Simulation summary

GGA-PBEsol gives cubic Cd1 Pd3 (space group Pm-3m) (fixed Pd3In cell) (remark: doubtful) a ⟨vF⟩ of 3.317 10⁵ m/s.
r2SCAN meta-GGA predicts that Eu2PBr (space group R-3m) (+2% uniaxial strain along [11-20]) has a ⟨vF⟩ of 0.483 10⁵ m/s, a spin polarization near EF of 96.92 % and a highest spin moment of any atom of 6.522 Bohr magnetons.
r2SCAN meta-GGA predicts that L12-ordered Fe3Pt ([110] axis strained uniaxially by +4.5%) has a ⟨vF⟩ of 4.396 10⁵ m/s, a spin polarization near EF of -60.30 %, a highest spin moment of any atom of 3.082 Bohr magnetons and a uniaxial stress (tension positive) of -1.627 GPa. When unstrained Fe3Pt (Cu3Au type, Pm-3m) is measured, the ordered moment is 2.7 μB (for Fe, 4.2 K, atomically ordered).
r2SCAN meta-GGA gives tetragonal Co1 Ni2 W1 (space group I4/mmm) a ⟨vF⟩ of 2.741 10⁵ m/s.
GGA-PBEsol gives cubic Bi1 Pu1 (space group Fm-3m) a ⟨vF⟩ of 0.684 10⁵ m/s, a spin polarization near EF of 96.52 %, a Voigt–Reuss–Hill shear modulus of 28.39 GPa, a Young's modulus E in the Hill approximation of 73.28 GPa, an elastic modulus C11 of 164.2 GPa and an elastic modulus C12 of 5.46 GPa.
rSCAN predicts that AgAuNiSn (space group P3m1) (at 10 GPa) (remark: doubtful) has a ⟨vF⟩ of 6.434 10⁵ m/s.
WC gives trigonal Cu2 Se1 (space group P-3m1) (remark: doubtful) a ⟨vF⟩ of 4.600 10⁵ m/s.
r2SCAN+SOC predicts that tetragonal Al1 In1 Nb1 Zr1 (space group P4mm) (remark: doubtful) has a ⟨vF⟩ of 4.270 10⁵ m/s.
r2SCAN+rVV10+SOC predicts that tetragonal Ca1 In2 Sb1 (space group P4/mmm) (remark: doubtful) has a ⟨vF⟩ of 8.072 10⁵ m/s.
GGA-PBEsol gives γ-ZrH (space group P42/mmc) ((001) biaxial strain, ε = +1.6%) (remark: doubtful) a ⟨vF⟩ of 3.238 10⁵ m/s.
DFT-LDA predicts that rhombohedral Au1 Fe1 (space group R-3m) (remark: doubtful) has a ⟨vF⟩ of 3.721 10⁵ m/s.
WC gives WCu3 (space group Fm-3m) (-2.4% biaxial strain in the (001) plane) a ⟨vF⟩ of 3.414 10⁵ m/s.
mBEEF predicts that ScBi (space group Pm-3m) (remark: doubtful) has a ⟨vF⟩ of 3.173 10⁵ m/s.
vdW-DF3-opt2 gives L12 Pt3Ag (space group Pm-3m) a ⟨vF⟩ of 4.241 10⁵ m/s.
r2SCAN meta-GGA gives tetragonal In1 Mg1 Pb1 Sn1 (space group P4mm) (remark: doubtful) a ⟨vF⟩ of 10.73 10⁵ m/s.
WC gives rhombohedral Ga (space group R-3m) (remark: doubtful) a ⟨vF⟩ of 12.66 10⁵ m/s.
GGA-PBEsol predicts that tetragonal Au1 Ga2 Pd1 (space group P4/mmm) (remark: doubtful) has a ⟨vF⟩ of 9.579 10⁵ m/s.
MS2 gives orthorhombic Ca1 Zn1 (space group Cmcm) (remark: doubtful) a ⟨vF⟩ of 4.972 10⁵ m/s.
GGA-PBEsol predicts that tetragonal Mg1 Rh1 Sc2 (space group P4/mmm) (fixed MgSc2Co cell) (remark: doubtful) has a ⟨vF⟩ of 3.201 10⁵ m/s.
r2SCAN meta-GGA predicts that tetragonal Rh1 Ta1 (space group P4/nmm) (remark: doubtful) has a ⟨vF⟩ of 3.945 10⁵ m/s.
HSE06 hybrid DFT gives HfNbRuNi (space group P4mm) a ⟨vF⟩ of 4.833 10⁵ m/s.
TM gives rhombohedral Ba1 Ir1 La2 (space group R-3m) ((0001) biaxial strain, ε = +0.5%) (remark: doubtful) a ⟨vF⟩ of 2.870 10⁵ m/s.
HSE06 hybrid DFT gives hexagonal C2 Nb1 Ta1 (space group P-6m2) (remark: doubtful) a ⟨vF⟩ of 6.831 10⁵ m/s.
SCAN predicts that hexagonal C1 Ti1 (space group P-6m2) (fixed MoC cell) (remark: doubtful) has a ⟨vF⟩ of 2.904 10⁵ m/s.
WC gives CsCl-type PdIn ((111) biaxial strain, ε = +3%) (remark: doubtful) a ⟨vF⟩ of 9.443 10⁵ m/s.
HSE06 hybrid DFT predicts that WRhNi2 (space group I4/mmm) (-1.5% biaxial strain in the (100) plane) has a ⟨vF⟩ of 4.849 10⁵ m/s.
r2SCAN+rVV10 gives IrPd3 (space group Pm-3m) (remark: doubtful) a ⟨vF⟩ of 3.472 10⁵ m/s.
SCAN gives CV2 (space group P-3m1) a ⟨vF⟩ of 2.375 10⁵ m/s.
PBEsol+SOC predicts that rhombohedral B1 Pb1 Zr2 (space group R-3m) (fixed Zr2GaB cell) (remark: doubtful) has a ⟨vF⟩ of 4.674 10⁵ m/s.
DFT-LDA predicts that MoIr2 (space group P6/mmm) (on the lattice of MoNi2) (remark: doubtful) has a ⟨vF⟩ of 6.794 10⁵ m/s.
r2SCAN+D3(BJ) gives rhombohedral Ir1 S2 (space group R-3m) a ⟨vF⟩ of 2.899 10⁵ m/s.
optPBE-vdW gives full-Heusler Co2FeSi ([001], [110] shear strain component = +5.4%) a ⟨vF⟩ of 2.089 10⁵ m/s, a spin polarization near EF of -68.50 %, a highest spin moment of any atom of 2.725 Bohr magnetons, a strain energy per atom of 12.57 meV/atom and a σ_shear of 6.550 GPa. When unstrained Co2FeSi (L2_1 full Heusler, Fm-3m) is measured, the ordered moment is 2.6 μB (for Fe, 300 K, XMCD at L2).